Compound, Symmetry, System, Theory, Remark, Result, experiment
La2GeCl2, "R-3m, #166", -, MACE-MPA-0+D3(BJ) (machine-learned potential), -, volume 29.3 Å³/atom, -
Cu, "I4/mmm, #139", -, DFT (PBEsol), doubtful: the cell is unstable against strain in DFT, elastic constant C11 150.5 GPa; elastic constant C12 175.0 GPa; elastic constant C13 159.8 GPa; elastic constant C33 174.8 GPa; elastic constant C44 106.3 GPa, -
Ag2InSn, "Cmmm, #65", (010)-plane biaxial strain: -2%, PET-MAD-S 1.6 (machine-learned potential), -, volume 20.4 Å³/atom, -
TiSi2O6, "C2, #5", (001)-plane biaxial strain: -3%, DFT (PBE), -, "hole mass (harmonic mean over directions) 2.699 m_e; energy relative to the unstrained cell 6.074 meV/atom; mean in-plane stress, positive in tension -1.973 GPa", -
SnGeTe2, "Fd-3m, #227", -, PET-OMAD-S (machine-learned potential), -, energy relative to the R-3m order 0.165 meV/atom, -
Hf4S7Se, "R3m, #160", -, DFT (PBE), -, volume 23.8 Å³/atom, -
Mg2SnSiN4, "I-4, #82", -, PET-OMat-S+D3(BJ) (machine-learned potential), -, energy of formation -0.90 eV/atom, -
Be2C, "Fm-3m, #225", -, DFT (PBEsol), -, lattice constant a 4.313 Å; density 2.486 g/cm³; mean distance to the nearest neighbour 1.868 Å, "a = 4.339 Å (cubic), density 2.42 g/cm³"
CaH4ZnO4, -, "sheet, -1% biaxial strain in its plane", DFT (PBE), -, mean electron mass 0.62 m_e, -
TaWMo3N5, "P3m1, #156", -, PET-OMAD-S (machine-learned potential), without LO-TO splitting, top optical phonon 545 cm-1, -
Fe2PtPd, Pmmm, -, DFT (PBEsol), -, net moment 1.61 μB/atom, -
InBNAs, "R3m, #160", -, PET-MAD-S 1.6 (machine-learned potential), -, elastic constant C44 31.58 GPa, -
Ga3BAs4, P-43m, -, GW (G₀W₀@PBE), -, theoretical smallest direct gap 1.176 eV, -
Au3CuSn4, "Pmma, #51", -, LDA (VWN), -, theoretical band gap 0.00 eV, -
Sr2ZrO4, Pbam, -1% biaxial strain in the (010) plane, DFT (PBE), -, theoretical smallest direct gap 3.618 eV, -
In5PAs3Sb, "Cm, #8", -, DFT (r2SCAN), -, energy of formation -0.34 eV/atom, -
Sr2HgB2O6, "R-3m, #166", (0001)-plane biaxial strain: -1%, WC, -, theoretical band gap 1.43 eV, -
MnFe2Pt4Ni5, Pmmm, +1% uniaxial strain along [100], SevenNet-l3i5 (machine-learned potential), -, volume 13.0 Å³/atom, -
CrTaNbC3, "Amm2, #38", ferromagnetic, RPBE, doubtful, density of states within about 0.4 eV of the Fermi level 0.407 states/eV per atom; spin polarisation near the Fermi level 20.99 %, -
Cd2Bi, "P6/mmm, #191", -, RPBE+SOC, doubtful, density of states within about 0.2 eV of the Fermi level 0.559 states/eV per atom, -
Ni4GeSi3, R3, -, PET-OMat-S (machine-learned potential), -, bulk modulus 163 GPa, -
tetragonal YOCl, P4/nmm, +1.5% biaxial strain in the (001) plane, DFT (PBEsol), -, lowest optical phonon at the zone centre (negative if imaginary) 85.16 cm⁻¹; mean electronic relative permittivity 4.425; long-wavelength refractive index (mean over directions) 2.104; birefringence (extraordinary less ordinary index) -0.065, -
TiNiGeV, "Pmn2_1, #31", -, PET-OMat-S (machine-learned potential), -, bulk modulus 146 GPa, -
L12 MnPt3, "Pm-3m, #221", ferromagnetic (001) sheets with alternating magnetization, DFT (PBEsol), -, volume 14.5 Å³/atom, MnPt3 (Pm-3m): volume 14.83 Å³/atom (diffraction)
HfTiO4, "I-4m2, #119", (001)-plane biaxial strain: +2.4%, MACE-MPA-0 (machine-learned potential), without LO-TO splitting, top optical phonon 552 cm-1, -
SnGeS3Se, P1, -, DFT (LDA), doubtful, hole mass (harmonic mean over directions) 0.675 m_e, -
Nb6PtPd, "P4/mmm, #123", (110)-plane biaxial strain: +1%, DFT (PBE), -, lattice constant a 4.493 Å; lattice constant c 6.921 Å; density 10.21 g/cm³; mean distance to the nearest neighbour 2.835 Å; shortest distance from Nb to its first shell of neighbours 2.834 Å; longest distance from Nb to its first shell of neighbours 3.465 Å, -
AuTaN2, "R-3m, #166", -, LDA+U, doubtful: the gap is so narrow that the bands may be crossed or inverted, theoretical smallest direct gap 0.300 eV, -
Pt3Cu, "Pmmm, #47", at a pressure of 7.5 GPa, DFT (PBE), -, longest distance from Cu to its first shell of neighbours 2.740 Å; change in volume -3.108 %, -
VSn2PtS8, -, "two-dimensional crystal, +0.8% in-plane biaxial strain", hybrid DFT (HSE06), -, largest spin moment on one atom 1.065 μB, -
HfSiC2, "P3m1, #156", -, DFT (PBEsol), -, energy of formation 0.32 eV/atom, -
SiO2, "C2/c, #15", uniaxially strained by -3% along [010], DFT (PBEsol), -, volume 14.5 Å³/atom, unstrained SiO2 (C2/c): volume 17.22 Å³/atom (diffraction)